Computed values

Crystal & Space group & System & Method & Remark & Result & expt. \\
\hline
chromium monoxide & P4$_{2}$/mmc & -2.4% biaxial strain in (001), no Poisson relaxation & SCAN0 & - & max. atomic spin moment m$_{s}$ 3.467 μ_B & - \\
double perovskite strontium iron niobate & I4/m & - & DFT-r2SCAN & not the ground state & max. atomic spin moment m$_{s}$ 4.127 μ_B & - \\
SnMnTlKI$_{6}$ & R3 & cell parameters taken from TlAgMnSnI$_{6}$ & DFT-HSE06 & - & max. atomic spin moment m$_{s}$ 4.522 μ_B & - \\
HfCo$_{2}$NiO$_{6}$ & R3 & +0.8% equibiaxial strain in (0001) & DFT-PBEsol & - & max. atomic spin moment m$_{s}$ 1.444 μ_B; energy difference ΔE with respect to the unstrained lattice 1.162 meV per atom; ⟨σ$_{∥}$⟩ (tension positive) 2.423 GPa & - \\
FeZr$_{4}$N$_{2}$ & Cmcm & alternating spin-up and spin-down (001) planes & DFT-PBEsol & doubtful & max. atomic spin moment m$_{s}$ 0.127 μ_B & - \\
NiLaBaPO$_{6}$ & Cm & - & GAM & - & max. atomic spin moment m$_{s}$ 1.539 μ_B & - \\
Cu2FeSiS4 & Pmn21 & spins parallel & TM & - & max. atomic spin moment m$_{s}$ 3.135 μ_B & Cu2FeSiS4 (Pmn21): ordered moment = 2.9 μB (for Fe, 2 K, neutron powder diffraction) \\
GaIrCa$_{2}$O$_{6}$ & C2/m & - & DFT-HSE06 & - & max. atomic spin moment m$_{s}$ 1.226 μ_B & - \\